DFT results

Formula  Symmetry  Case  measured  Theory  Volume [Å³ per atom]
SnSe  I4/m  -0.8% biaxial strain in the (001) plane  unstrained SnSe (Fm-3m): volume = 27.27 Å³/atom (diffraction)  HSE06  34.0
Ag4Co  Ibam  -  -  PET-OMat-S (machine-learned potential)  16.9
Sn₂InCuO₆  R3, #146  under uniaxial strain of +2% in the [112̄0] direction  -  PBEsol  12.5
AlTi₃  Pm3̄n, #223  -  AlTi3 (P63/mmc): volume = 16.72 Å³/atom (300 K, diffraction)  r2SCAN  16.7
Zn₄Se₂STe  I4̄2m, #121  -  -  r2SCAN  23.2
Ti3MoSi4C8  R3m  at 3 GPa  -  PET-OMat-S (machine-learned potential)  11.6
MoTaN  P4/nmm, #129  under uniaxial strain of +1% in the [001] direction  unstrained MoTaN (P4/nmm): volume = 12.34 Å³/atom (diffraction)  r2SCAN  12.5
VCa₂O₄  I4̄2d, #122  treated as non-magnetic  -  r2SCAN  14.8